AsB4NSb2 in Amm2
functional: MACE-MPA-0 (machine-learned potential)
lowest zone-center optical phonon frequency (negative if imaginary): -350.7 cm-1

Co in Pm-3n
functional: LDA
cell volume per atom: 10.2 A^3/atom
expt.: Co (Fm-3m): volume = 11.13 Å³/atom (291 K, diffraction)